DFT results

Ba$_{2}$Ge$_{2}$NiO$_{7}$ (space group P$\bar{4}$2$_{1}$m)
functional: DFT (PBEsol)
volume: 16.0 Å³ per atom

Hf$_{3}$NbRh$_{12}$ (space group Im$\bar{3}$m), at 4 GPa
functional: PET-MAD-S 1.6 (machine-learned potential)
volume: 14.6 Å³ per atom

Cu$_{2}$In$_{2}$SSe$_{3}$ (space group P1)
functional: DFT (PBEsol)
volume: 23.1 Å³ per atom

InIr$_{2}$Sc (space group Fm$\bar{3}$m)
functional: DFT-LDA
volume: 15.8 Å³ per atom

CoPdTi$_{6}$ (space group I4/mmm)
functional: r2SCAN meta-GGA
volume: 15.6 Å³ per atom

MnS$_{4}$Sn (space group P2/m), spins alternating (100) planes
functional: rev-vdW-DF2
volume: 19.8 Å³ per atom

CaO$_{4}$Ru (space group I4$_{1}$/amd)
functional: OFR2
volume: 14.6 Å³ per atom

Ba$_{3}$Ca$_{2}$O$_{9}$Sc (space group P$\bar{3}$m1)
functional: CHGNet 0.3.0 (machine-learned potential)
volume: 16.8 Å³ per atom

Ru3Ni2Al5 (space group P2/m), +1.5% biaxial strain in the (001) plane
functional: DFT (PBEsol)
volume: 12.9 Å³ per atom

CuPS3 (space group P42/mnm), at 4 GPa
functional: HSE06 hybrid DFT
volume: 19.1 Å³ per atom

BaLaNaS$_{3}$ (space group Cmcm)
functional: DFT (PBEsol)
volume: 26.3 Å³ per atom

MnS$_{2}$ (space group P$\bar{3}$m1)
functional: rev-vdW-DF2
volume: 17.0 Å³ per atom
observed: MnS2 (Pa-3): volume = 18.76 Å³/atom (diffraction)

CuInIrTi (space group F$\bar{4}$3m)
functional: optB88-vdW
volume: 16.0 Å³ per atom

Hf2IrRhPd2Ga2 (space group P-4m2)
functional: r2SCAN meta-GGA
volume: 15.8 Å³ per atom

LiMg$_{2}$Ni (space group Fm$\bar{3}$m)
functional: DFT-LDA
volume: 14.8 Å³ per atom

Co$_{4}$Ir$_{3}$ (space group Immm), at 6 GPa
functional: BEEF-vdW
remark: doubtful
volume: 12.2 Å³ per atom

C14H4Cl6N4 (space group P-1)
functional: rVV10
volume: 13.5 Å³ per atom

TiN2O6F2 (space group P-3m1)
functional: rev-vdW-DF2
volume: 10.9 Å³ per atom

Ni3B2 (space group Immm), +1% uniaxial strain along [001]
functional: PET-OMat-S (machine-learned potential)
volume: 8.6 Å³ per atom

Ge$_{2}$PbSi (space group Pmm2), -1.5% biaxial strain in the (001) plane
functional: HSE06 hybrid DFT
volume: 25.6 Å³ per atom

Ca$_{2}$LaNaSe$_{4}$ (space group Cmmm)
functional: r2SCAN meta-GGA
volume: 27.3 Å³ per atom

Ga$_{4}$La$_{3}$Pd$_{4}$ (space group Immm)
functional: HSE06 hybrid DFT
volume: 21.6 Å³ per atom

C$_{2}$N$_{5}$Nb$_{7}$ (space group Immm), Immm order with 43% unlike pairs
functional: r2SCAN meta-GGA
volume: 10.9 Å³ per atom

Hf$_{3}$N$_{6}$SbTa$_{2}$ (space group P3m1)
functional: SOGGA
volume: 11.7 Å³ per atom

Pd$_{4}$Si$_{4}$Ti$_{3}$ (space group Immm)
functional: HSE12
volume: 14.8 Å³ per atom

Ag$_{8}$Ni (space group I4/mmm), +1.5% biaxial strain in the (001) plane
functional: DFT (PBEsol)
volume: 16.1 Å³ per atom

HfPtSe$_{6}$Sn (space group R3)
functional: PET-OMat-S+D3(BJ) (machine-learned potential)
remark: doubtful: it relaxed to a cell whose proportions differ from the given one's by over 8%
volume: 23.7 Å³ per atom

Al$_{2}$Ga$_{3}$Zr$_{3}$ (space group Pmmm)
functional: r2SCAN+SOC
volume: 18.1 Å³ per atom

N$_{5}$O$_{2}$Ta$_{2}$Y$_{3}$ (space group I4/mmm), at 10 GPa
functional: PET-OMAD-S (machine-learned potential)
volume: 12.5 Å³ per atom

MoS$_{8}$Sn$_{2}$Zr (space group C2/m)
functional: MACE-MPA-0 (machine-learned potential)
volume: 23.2 Å³ per atom

Hf6SnBi2 (space group P-62m)
functional: r2SCAN meta-GGA
volume: 22.8 Å³ per atom

Bi$_{2}$Zn (space group P$\bar{3}$m1)
functional: PBEsol+D3
volume: 25.9 Å³ per atom